{"compound": "hexagonal Cs2O12TeW3", "space_group": "P63, hexagonal", "method": "DFT-r2SCAN", "electronic permittivity": 4.09, "lowest optical vibration at Γ [cm⁻¹]": 27, "highest vibration at Γ, with the longitudinal shift [cm⁻¹]": 971, "mean frequency of the polar vibrations [cm⁻¹]": 107}
{"compound": "tetragonal Co2Si2Tb", "space_group": "I4/mmm, tetragonal", "method": "DFT-r2SCAN", "energy of formation [eV/atom]": -0.76}
{"compound": "tetragonal BrF4FeTl2", "space_group": "P4/mmm, tetragonal", "method": "DFT-r2SCAN", "largest atomic moment [μB]": 3.95, "magnetisation [T]": 0.00, "lead of parallel spins over the best other order [meV per magnetic atom]": -151}
{"compound": "cubic CRu3Sn", "space_group": "Pm-3m, cubic", "method": "DFT-r2SCAN", "energy of formation [eV/atom]": 0.05}
{"compound": "orthorhombic INaO3", "space_group": "Pnma, orthorhombic", "method": "DFT-r2SCAN", "volume [Å³/atom]": 14.8, "experimental value": "volume = 14.94 Å³/atom (diffraction)"}
{"compound": "rhombohedral Bi2ClLaO4", "space_group": "R-3m, rhombohedral", "method": "DFT-r2SCAN", "change of the mean refractive index with pressure [10⁻³ per GPa]": 4.74, "largest stress-optic coefficient [per TPa]": 12.87, "largest acousto-optic figure of merit for longitudinal sound [10⁻¹⁵ s³/kg]": 6.10}
{"compound": "rhombohedral ClLa", "space_group": "R-3m, rhombohedral", "method": "r2SCAN+rVV10", "remark": "the magnetic order is undecided", "net moment [μB/atom]": 0.47}
{"compound": "monoclinic GaK2SbSe4", "space_group": "C2, monoclinic", "method": "DFT-r2SCAN", "computed band gap [eV]": 1.25}
{"compound": "monoclinic Cl2O4Zn", "space_group": "C2, monoclinic", "method": "DFT-r2SCAN", "energy of formation [eV/atom]": -0.25}
{"compound": "cubic BaIrP", "space_group": "P213, cubic", "method": "DFT-r2SCAN", "spin polarisation of the current, negative for the minority spin [%]": 0.0, "lowest plasma frequency of any direction [eV]": 2.41, "highest plasma frequency of any direction [eV]": 2.41, "resistivity times mean free path [10⁻¹⁶ Ω m²]": 37.8, "resistivity times mean free path, along the best axis [10⁻¹⁶ Ω m²]": 37.8, "resistivity times mean free path, along the worst axis [10⁻¹⁶ Ω m²]": 37.8}
{"compound": "AsOBr", "space_group": "P21", "method": "r2SCAN+D4", "net moment [μB/atom]": 0.00}
{"compound": "rhombohedral Cu8Li15Si8", "space_group": "R-3m, rhombohedral", "method": "DFT-r2SCAN", "ratio of the second-greatest to the greatest of the three principal plasma energies": 1}
{"compound": "trigonal CaMg2N2", "space_group": "P-3m1, trigonal", "method": "DFT-r2SCAN", "volume [Å³/atom]": 13.2}
{"compound": "rhombohedral Ge2O3Sr3Te3", "space_group": "R3m, rhombohedral", "method": "at 0 K, r2SCAN+rVV10", "largest clamped Pockels coefficient r [pm/V]": 1.76, "largest clamped n³r [pm/V]": 23.8, "clamped n³r over the permittivity along the field in the best direction [pm/V]": 2.35}
{"compound": "sulvanite Cu3NbTe4", "space_group": "P-43m", "method": "r2SCAN+rVV10", "energy of formation [eV/atom]": -0.33}
{"compound": "rhombohedral Bi2NaSc3Te2", "space_group": "R-3m, rhombohedral", "method": "r2SCAN+rVV10", "net moment [μB/atom]": 0.00}
{"compound": "LiGaN", "space_group": "P-3m1", "method": "DFT-HSE06", "energy of formation [eV/atom]": -0.47}
{"compound": "trigonal Cu4LaOP", "space_group": "P-3m1, trigonal", "method": "r2SCAN+rVV10", "highest plasma frequency of any direction [eV]": 3.81, "difference between the highest and the lowest plasma frequency [eV]": 3.05}
{"compound": "Chevrel LiMo6S8", "system": "wavelength: 555, thickness: 200", "method": "DFT-PBEsol", "least plasma energy over polarisations [eV]": 1.71, "ratio of the second-greatest to the greatest of the three principal plasma energies": 0.88, "reflectance at 555 nm [%]": 42, "plasmonic quality −ε1/ε2 at 555 nm": 0.00, "lightness L*": 71, "redness a*": 0.00}
{"compound": "monoclinic As2Mn2Zn", "space_group": "C2/m, monoclinic", "method": "r2SCAN+rVV10", "density [g/cm³]": 5.48, "energy above competing phases [meV/atom]": 128, "cohesive energy [eV/atom]": 3.18}
{"compound": "ScZrP", "space_group": "Pnma", "method": "DFT-PBEsol", "energy of formation [eV/atom]": -1.15}
{"compound": "orthorhombic B2N3Sc2Y", "space_group": "Cmmm, orthorhombic", "method": "DFT-PBEsol", "net moment [μB/atom]": 0.00}
{"compound": "monoclinic ISbTe", "space_group": "C2/m, monoclinic", "method": "DFT-r2SCAN", "mean electron mass [m_e]": 0.28}
{"compound": "orthorhombic Ge2Li2O5", "space_group": "Ccc2, orthorhombic", "method": "r2SCAN, for one domain at 0 K", "size of the longitudinal piezoelectric coefficient d along c [pC/N]": 7.3}
{"compound": "Sc3BeN", "space_group": "Pm-3m", "method": "r2SCAN+rVV10", "density [g/cm³]": 3.20, "cohesive energy [eV/atom]": 5.18, "states at Fermi level [per eV per atom]": 0.353}
{"compound": "tetragonal O2Tl3Y2", "space_group": "I4/mmm, tetragonal", "system": "wavelength: 633, thickness: 10", "method": "r2SCAN+rVV10, for the best-conducting or the mean polarisation", "energy of the lowest plasmon for the best-conducting or the mean polarisation [eV]": 12.51}
{"compound": "monoclinic AgCs2PSe4", "space_group": "C2, monoclinic", "method": "r2SCAN+rVV10", "density [g/cm³]": 4.51, "energy above competing phases [meV/atom]": 29, "cohesive energy [eV/atom]": 3.16}
{"compound": "rhombohedral Au2Sr3", "space_group": "R-3, rhombohedral", "method": "DFT-PBEsol", "computed band gap [eV]": 0.00}
{"compound": "Li4Pt3Si", "space_group": "R32", "method": "r2SCAN+rVV10", "volume [Å³/atom]": 14.0}
{"compound": "tetragonal As2LiMg2Na", "space_group": "P4/nmm, tetragonal", "method": "DD-r2SCANH with spin-orbit coupling", "computed band gap [eV]": 2.46}
{"compound": "monoclinic BeI6Rb2Sr", "space_group": "C2/c, monoclinic", "method": "DFT-r2SCAN", "volume [Å³/atom]": 49.8}
{"compound": "hexagonal CsNbS2", "space_group": "P63/mmc, hexagonal", "method": "r2SCAN+rVV10", "energy of formation [eV/atom]": -1.33}